double perovskite AgTlCs2Br6 by HSE06+D3 -> E_f -1.2 eV atom⁻¹
Cd4P2I3 in Pbca, orthorhombic by r2SCAN-L -> cell length a 12.744 angstrom, b-axis length 13.056 angstrom, c-axis lattice parameter 12.837 angstrom; vs expt.: a = 12.654, b = 12.89, c = 12.725 Å (diffraction, on the paper's own axes)
lacunar spinel Mo4GaS8 in F-43m, cubic by HSEsol -> cell length a 9.648 angstrom; vs expt.: a = 9.74 Å (diffraction)
orthorhombic YFO by PBEsol+U, on the crystal relaxed again in that (remark: the highest polar mode's) -> TO phonon wavenumber at the Brillouin zone centre 545 cm^-1
B2 ruthenium monoaluminide by PBEsol -> B_0 221 GPa; vs expt.: bulk modulus = 208 GPa
rutile SnO2 in P42/mnm by HSE06 -> elastic stiffness constant C33 454 GPa, elastic stiffness constant C44 101 GPa, elastic stiffness constant C66 206 GPa; vs expt.: C33 = 449.6 GPa (single crystal), C44 = 103.1 GPa (single crystal, 300 K), C66 = 207 GPa (single crystal, ultrasonic pulse superposition)
EuKGeS4 in P21, monoclinic by HSEsol -> volume per atom 25 Å³ per atom; vs expt.: volume = 25.33 Å³/atom (167 K, diffraction)
3C-gallium monophosphide by B3LYP -> E_f -0.6 eV atom⁻¹; vs expt.: formation enthalpy = -100 kJ/mol (298 K, thermochemical tables)
Ca12Al14O33 in I-4 by BLYP -> cell length a 12.186 angstrom, c-axis lattice parameter 12.077 angstrom
chalcopyrite zinc germanium diphosphide, r2SCAN-optimized structure by r2SCAN with independent particles and HSE06's gap, where absorption reaches 1 per μm (remark: by direct transitions alone, 0.48 eV above the indirect gap) -> calculated optical bandgap (E_g^opt) 2.37 eV; vs expt.: band gap = 2.2 eV
klockmannite cupric selenide in P63/mmc, hexagonal by optB88-vdW -> E_f -0.1 eV atom⁻¹; vs expt.: formation enthalpy = -0.205 eV/atom (298 K)
rutile osmium(IV) oxide by B3LYP (remark: in its own antiferromagnetic order) -> total magnetic moment per atom 0.0 μB/atom
hcp scandium by optB88-vdW -> modulus of elasticity in shear (isotropic) 32.9 GPa, Young's modulus of a randomly oriented polycrystal 82.8 GPa, orientation-averaged Poisson's ratio 0.257, elastic stiffness constant C11 104 GPa, elastic stiffness constant C12 38.7 GPa, elastic stiffness constant C13 30.4 GPa; vs expt.: shear modulus = 29.1 GPa (hexagonal), Young's modulus = 74.4 GPa (hexagonal), Poisson's ratio = 0.279 (hcp, α, 298 K), C11 = 98.6 GPa (single crystal, 300 K), C12 = 39.7 GPa (single crystal), C13 = 29.5 GPa (single crystal, 300 K)
beta-MnS in F-43m by r2SCAN+rVV10 -> E_coh 4.37 eV atom⁻¹; vs expt.: MnS (Fm-3m): cohesive energy = 4.03 eV per atom
half-Heusler TiPtSn in F-43m by vdW-DF2 -> calculated E_g (direct) 1.26 eV
Cu2CsI3 in Cmcm, orthorhombic by r2SCAN-L -> calculated E_g (direct) 2.16 eV
InBiBa2S5 in Cmc21, orthorhombic by r2SCAN0 -> cell length a 4.168 angstrom, b-axis length 18.445 angstrom, c-axis lattice parameter 12.892 angstrom; vs expt.: a = 4.253, b = 18.252, c = 12.685 Å (293 K, diffraction, on the paper's own axes)
L10 titanium monoaluminide by rVV10 -> spin moment per Ti atom 0.00 Bohr magnetons
BiAgP2S6 in P-1, triclinic by PBE (remark: it relaxed far from the starting structure) -> volume per atom 25 Å³ per atom; vs expt.: volume = 21.67 Å³/atom (293 K, diffraction)
CdCl2-type nickel dichloride by vdW-DF-cx (remark: in its own antiferromagnetic order) -> total magnetic moment per atom 0.0 μB/atom
CsYCdSe3 in Cmcm by HSE06 -> volume per atom 32 Å³ per atom; vs expt.: volume = 30.91 Å³/atom (153 K, diffraction)
roquesite (copper indium disulfide) by r2SCAN, harmonic -> highest phonon frequency as q → 0 including the nonanalytic term 339 cm^-1
CeRhAs in Pnma by r2SCAN+D4, Reuss's bound, as under hydrostatic pressure -> B_0 94 GPa; vs expt.: bulk modulus = 70 GPa (250 K, synchrotron powder XRD in a diamond anvil cell to 2.5 GPa)
thulium(III) phosphate (TmPO4) in I41/amd, tetragonal by PBE+D3 -> E_f -3.1 eV atom⁻¹; vs expt.: formation enthalpy = -1965 kJ/mol (powder, 298.15 K, oxide-melt solution calorimetry)
A15 GaMo3 in Pm-3n, cubic by PBE -> volume per atom 15 Å³ per atom; vs expt.: volume = 15.05 Å³/atom (35 K, diffraction)
magnesium aluminium oxide spinel in Fd-3m, cubic by r2SCAN+rVV10 -> modulus of elasticity in shear (isotropic) 107 GPa, Young's modulus of a randomly oriented polycrystal 272 GPa, orientation-averaged Poisson's ratio 0.277, elastic stiffness constant C11 285 GPa, elastic stiffness constant C12 162 GPa, elastic stiffness constant C13 162 GPa; vs expt.: shear modulus = 107 GPa (cubic, 293 K, polycrystal average from single-crystal data), Young's modulus = 275 GPa (spinel), Poisson's ratio = 0.26 (spinel, ceramic, Raytran spinel), C11 = 282.9 GPa (spinel, single crystal, 298 K, adiabatic, synthetic crystal, ultrasonic pulse-echo-overlap), C12 = 152.6 GPa (cubic spinel, single crystal, 300 K, Brillouin light scattering)
CuBa2TeO6 in C2/m, monoclinic by r2SCANh (remark: in its own antiferromagnetic order) -> total magnetic moment per atom 0.0 μB/atom
KGaSnSe4 in I222 by MS2 -> cell length a 6.473 angstrom, b-axis length 8.298 angstrom, c-axis lattice parameter 8.283 angstrom
marcasite-type iron diselenide in Pnnm, orthorhombic by vdW-DF3-opt2 -> spin moment per Fe atom 0.00 Bohr magnetons
InCsCl3 in I4/m, tetragonal by LDA -> cell length a 16.452 angstrom, c-axis lattice parameter 10.726 angstrom
alpha-lithium iridate by vdW-DF2 -> spin moment per Ir atom 0.00 Bohr magnetons; vs expt.: ordered moment = 0.4 μB (for Ir, 5.9 K, neutron powder diffraction)
NaCl-type ytterbium(II) sulfide by LDA -> modulus of elasticity in shear (isotropic) 62.6 GPa, Young's modulus of a randomly oriented polycrystal 149 GPa, orientation-averaged Poisson's ratio 0.191, elastic stiffness constant C11 221 GPa, elastic stiffness constant C12 10.3 GPa, elastic stiffness constant C13 10.3 GPa